DFT results

compound	space group	case	measured	functional	remark	result
(1 1 0) F₄Pt surface	Fdd2, #43	10.1-Å-thick slab	-	DFT-PBE	-	average nearest-neighbor distance 1.924 Å; slab thickness between the outermost nuclei 9.601 Å; min. internuclear distance 1.875 Å
Cd3Zn2S3Se2	P1	-	-	HSEsol	-	calculated bandgap energy 2.02 eV
AgCl₆InK₂	Fm-3m, #225	-	-	DFT (LDA)	-	speed of sound (longitudinal, polycrystalline) 3.906 km s⁻¹; speed of sound (shear waves, polycrystal) 1.556 km s⁻¹; θ_D from the mean sound velocity 176.8 K
C₂LiNa	Imm2, #44	-	-	DFT-PBE	-	mean atomic volume 15.5 Å³/atom
La₆O₁₂TiV	P-62m, #189	-	-	WC	-	calculated bandgap energy 0.00 eV
NiCu5	P4/mmm	(110) surface, 3.6 Å film	-	MACE-MPA-0 (machine-learned potential)	-	surface energy γ 1.54 J m-2
CHf₄N₃	R-3m, #166	-	-	r²SCAN+rVV10	-	N(E) within ~0.4 eV of E_F 0.230 states/eV per atom
AlInO₃	C2/m, #12	-	-	HSE06@PBE	-	calculated maximum bandgap in the neighbourhood of the Fermi energy 4.262 eV; calculated energy gap between occupied and unoccupied states 4.262 eV
t-O₂Zr	-	-	volume = 11.16 Å³/atom (diffraction)	DFT-PBE	-	mean atomic volume 11.5 Å³/atom
Ge₂N₈Si₃Sn	Pm, #6	neutral N-site vacancy (VN) (site 5 of 8), supercell of 28 atoms	-	DFT-PBEsol	-	average nearest-neighbor outward relaxation at the defect site -0.060 Å; maximum displacement of a host atom from its unrelaxed position 0.083 Å
(1 0 0) O₄SiTi surface	Cmmm, #65	9.4-Å-thick slab	-	DFT-PBE	-	surface energy γ 0.71 J m-2
(11-20) LaNaOSe surface	R3m, #160	6.0-Å-thick slab	-	HSE06@PBE	-	calculated bandgap energy 2.64 eV
AsRb₃	P6₃/mmc, #194	-	-	DFT-PBEsol	doubtful	N(E) within ~0.4 eV of E_F 0.133 states/eV per atom
naquite (FeSi)	-	(0 0 1)-oriented surface, 11.2-Å-thick slab	-	DFT-PBE	doubtful	surface energy γ 2.39 J m-2
Ge₂SSe	-	neutral Se-site vacancy (VSe) in a sheet, supercell of 32 atoms	-	DFT-PBE	doubtful	valence band maximum below the vacuum level 4.70 eV
In₂PSb	P-4m2, #115	-	-	DFT-PBE	-	density 5.082 g cm⁻³; average nearest-neighbor distance 2.684 Å; Sb–neighbour distance averaged over the 4 closest atoms 2.822 Å; P–neighbour distance averaged over the 4 closest atoms 2.638 Å
GaAlP2	P3m1	O substituting for P (next to 3 Al and 1 Ga), 1 in 18	-	DFT-PBEsol	doubtful	total magnetic moment per cell 0.499 Bohr magnetons; maximum atom-resolved spin moment 0.103 Bohr magnetons
N₅Sc₄Y	Immm, #71	-	-	DFT-PBEsol	-	length of lattice vector a 3.215 Å; b-axis lattice constant 4.569 Å; c lattice constant 16.11 Å; density 4.754 g cm⁻³; average nearest-neighbor distance 2.238 Å; Sc–neighbour distance averaged over the 6 closest atoms 2.266 Å
Hg₅Se₄Te	I-4m2, #119	-	-	MACE-MPA-0 (machine-learned potential)	-	incompressibility 39 GPa
wurtzite CdS	P63mc	neutral Cd interstitial, 36-atom cell, S-rich	-	DFT (LDA)	doubtful: it includes the strain energy of another functional's geometry	formation energy E_f 3.20 eV
(0001) trigonal Te surface	-	9.9-Å-thick slab	Te (P3121): work function = 4.7 eV (polycrystal, preferred literature value)	DFT-PBE	-	work function 4.48 eV
β-InSe	P6₃/mmc, #194	-	InSe (R3m): formation enthalpy = -118 kJ/mol (at 298 K)	r²SCAN+D3(BJ)-ATM	-	formation energy from the elements -0.67 eV/atom
AlBiGaO₆Y	R3, #146	-	-	WC	-	directionally averaged hole effective mass (harmonic mean) 1.581 m₀
(1 1 1) AcH₂ surface	Fm-3m, #225	16.9-Å-thick slab	-	DFT (r2SCAN)	-	work function 2.24 eV
BiIn₂SbTe₆	-	neutral In-site vacancy (VIn) (site 2 of 2) in a sheet, supercell of 20 atoms	-	hybrid DFT (HSE06)	doubtful	work function 4.66 eV
LuPt₄Zr	C2/m, #12	-	-	DFT (r2SCAN)	-	N(E) within ~0.4 eV of E_F 0.604 states/eV per atom
(1 1 0) C₂NbTa surface	P4/mmm, #123	6.7-Å-thick slab	-	DFT (LDA)	doubtful: it includes the strain energy of another functional's geometry	surface energy γ 1.94 J m-2
MgInGaSnN4	Pm	-	-	MACE-MPA-0 (machine-learned potential)	-	Voigt–Reuss–Hill shear modulus 61.64 GPa; Hill-averaged Young's modulus 158.8 GPa; maximum zone-centre phonon frequency ω_max of the modelled cell 629.5 1/cm; ΔH_mix relative to MgGa₂SnN₄ (Pm) and MgIn₂SnN₄ (Pm) -4.989 meV atom⁻¹
Ge₂Se₃Sn₂Te	Pm, #6	two-dimensional crystal, 1 ML	-	PBE0@PBE	-	calculated bandgap energy 1.47 eV
GeHf₂O₆Sn	-	substitutional Nb impurity at the Hf site (NbHf) in a sheet, 1 in every 6 substituted	-	DFT (r2SCAN)	doubtful	work function 3.92 eV
(1 0 0) Ge₂NiPd surface	Pmn2₁, #31	3.6-Å-thick slab	-	DFT (r2SCAN)	-	work function 5.00 eV
C15 Co₂Zr	-	substitutional W impurity at the Co site (WCo), 1 in every 16 substituted	-	DFT-PBEsol	-	N(E) within ~0.4 eV of E_F 1.224 states/eV per atom